Simulation summary

At the OFR2 level, the NiCu4(110) surface in I4/m, No. 87 (4.0-Å-thick slab) shows a workfunction of 4.47 eV.

According to DFT-r2SCAN, a slab cut parallel to the (001) plane of RhSb (film thickness ~10 Å) (remark: doubtful) has a mean density of states in a window of roughly ±0.2 eV centred on E_F of 0.380 states/eV per atom.

At the DFT-r2SCAN level, a substitutional nickel impurity at the silver site (NiAg) in gamma-CuTi-type TiAg (25% Ni-doped) shows an average of the 12 shortest interatomic distances from the doping site of 2.853 Å and a relative change in volume per atom of -6.455 %.

According to DFT-PBEsol, the Y3Se2S2(001) surface in C2/m, No. 12 (6.8-Å-thick slab) has a mean density of states in a window of roughly ±0.2 eV centred on E_F of 0.350 states/eV per atom.

At the MACE-MPA-0 (machine-learned potential) level, a substitutional phosphorus impurity at the aluminum site (PAl) in chalcopyrite silver aluminum telluride (substituted fraction x = 1/8) shows a substitutional energy of 2.50 eV.

As measured, BaCu2Se2 (Pnma) has an optical gap of 1.8 eV (roughly, at room temperature, by optical transmission and diffuse reflectance, on a polycrystal). At the MS-B86bl level, the BaCu2Se2(11-20) surface in P-3m1, No. 164 (10.4-Å-thick slab) shows a calculated bandgap energy of 1.03 eV.

At the DFT-r2SCAN level, the Ni8Cu(110) surface in I4/mmm, No. 139 (5.2-Å-thick slab) shows a net magnetization of 0.70 Bohr magnetons per atom.

According to DFT-PBEsol, the MgRuO4(001) surface in P21/c, No. 14 (7.5-Å-thick slab) has a workfunction of 5.47 eV.

At the DD-r²SCANH level, In substituting for Sr in double perovskite Sr2AlTaO6 in Fm-3m (1 in 8) (remark: doubtful) shows a calculated max. energy gap near E_F of 2.204 eV.

When undoped GaSe (P63/mmc) is measured, the band gap is 2.0 eV. At the DSH level, Li substituting for Ga in beta-GaSe in P63/mmc (1 in 16) shows a calculated max. energy gap near E_F of 0.904 eV.

According to DFT-PBEsol, a neutral Al-on-Ti antisite (site 5 of 5) in TiAl in P3m1 (40-atom cell, Al-rich) has a formation energy E_f of -0.01 eV.

At the DFT-HSE06 level, an atomically thin sheet of Sn2Pt2SSe7 in Cm, No. 8 (1-layer slab) (remark: doubtful: it includes the strain energy of another functional's geometry) shows a ΔH_f of -0.46 eV per atom.

According to DFT-r2SCAN, LaY3Ag4O4 in I4mm, No. 107 has a volume per atom of 19.1 Å³ per atom.

According to HSEsol, the neutral hydrogen interstitial (H_i) in W2MnB2 in P4/mbm, No. 127 (30-site supercell) (remark: not the ground state) has a mean density of states in a window of roughly ±0.4 eV centred on E_F of 0.262 states/eV per atom, a spin polarisation of the electronic states near the Fermi level of 11.46 %, a total magnetization of the cell of 17.71 Bohr magnetons and a max. atomic spin moment m_s of 3.182 Bohr magnetons.

At the HSE12s level, a slab cut parallel to the (110) plane of NiFe (~10 Å thick ({110} of the parent cubic lattice), outermost Fe replaced by Co) shows a mean density of states in a window of roughly ±0.2 eV centred on E_F of 0.217 states/eV per atom, a spin polarisation of the electronic states near the Fermi level of -6.44 % and a max. atomic spin moment m_s of 3.334 Bohr magnetons.

At the DFT-PBEsol level, the TaRuCo(10-10) surface in P63/mmc, No. 194 (10.9-Å-thick slab) shows an avg. NN distance r_NN of 2.434 Å, a distance between the top and bottom atomic planes of the slab of 9.588 Å and a shortest interatomic distance of 2.257 Å.

At the DFT-PBEsol level, a (101) film of Sr6Sb3O2 (about 15 Å thick (on the ordered crystal's own axes), with S for the outermost O) shows an avg. NN distance r_NN of 2.744 Å, a vertical height h between the lowest and highest atoms of 14.94 Å and a substituent–host nearest-neighbor distance in the film of 2.734 Å.

According to HSE12, the KCd2Zn2As3(11-20) surface in R-3m, No. 166 (6.3-Å-thick slab) has a calculated direct band gap of 1.355 eV.

At the r²SCAN+SOC level, the Sr2Au(001) surface in Pnnm, No. 58 (6.7-Å-thick slab) shows a mean density of states in a window of roughly ±0.2 eV centred on E_F of 0.759 states/eV per atom.

At the DFT-HSE06 level, GdCd2 in P6/mmm, No. 191 shows a calculated bandgap energy of 0.00 eV.

Experiment gives undoped ZnSnP2 (I-42d) a band gap of 1.66 eV (298 K, direct). At the DFT-HSE06 level, Na substituting for Sn in chalcopyrite ZnSnP2 in I-42d (1 in 8) shows a calculated max. energy gap near E_F of 1.342 eV and a calculated E_LUMO − E_HOMO of 0.000 eV.

At the r²SCAN+SOC level, the RhCu5(100) surface in Cmmm, No. 65 (7.3-Å-thick slab) (remark: doubtful) shows a mean density of states in a window of roughly ±0.2 eV centred on E_F of 0.557 states/eV per atom.

At the MS-PBEl level, MoGaO4 in I41md shows a max. atomic spin moment m_s of 0.879 Bohr magnetons.

According to DFT-HSE06, Y2Ni6B in Fm-3m, No. 225 (remark: doubtful: the average over energy may be far from the value at the Fermi level itself, and can even change the other way) has a mean density of states in a window of roughly ±0.2 eV centred on E_F of 0.662 states/eV per atom.

At the DFT-HSE06 level, the Zr4NiBi2(101) surface in I4/mcm, No. 140 (6.9-Å-thick slab) shows a workfunction of 3.44 eV.

At the DFT-r2SCAN level, a substitutional silver impurity at the iridium site (AgIr) in TiFe2Ir in F-43m, No. 216 (substituted fraction x = 1/8) (remark: doubtful) shows a unit cell dimension a of 5.998 Å, an average of the 8 shortest interatomic distances from the doping site of 2.636 Å and a relative change in volume per atom of 0.630 %.

According to DFT-HSE06, In2Al4As3Sb3 in Cm has a unit cell dimension a of 22.26 Å, a length of lattice vector b of 4.283 Å, a c of 7.417 Å and a conventional-cell β of 109.5 deg.

At the DFT-HSE06 level, a neutral nickel vacancy (VNi) in CaPdNiAl5 in Imm2, No. 44 (32-site supercell) shows a mean density of states in a window of roughly ±0.4 eV centred on E_F of 0.288 states/eV per atom.

At the r²SCAN+SOC level, a substitutional platinum impurity at the palladium site (PtPd) (next to 3 Al and 8 Mg) in Mg4Pd2GaAl in P-6m2, No. 187 (substituted fraction x = 1/8) (remark: doubtful) shows a mean density of states in a window of roughly ±0.4 eV centred on E_F of 0.259 states/eV per atom.

At the DFT-PBEsol level, WSO2 in P4/mmm, No. 123 shows a bulk modulus of 181 GPa.

At the optB88-vdW level, a neutral calcium vacancy (VCa) in SrCaGa4 in F-43m, No. 216 (vs. pure elements, 48 atoms/cell) (remark: doubtful: it includes the strain energy of another functional's geometry) shows a formation energy E_f of 1.42 eV.

At the DFT-r2SCAN level, Hf3Rh2In3 in P-62m, No. 189 shows a mean density of states in a window of roughly ±0.4 eV centred on E_F of 0.416 states/eV per atom.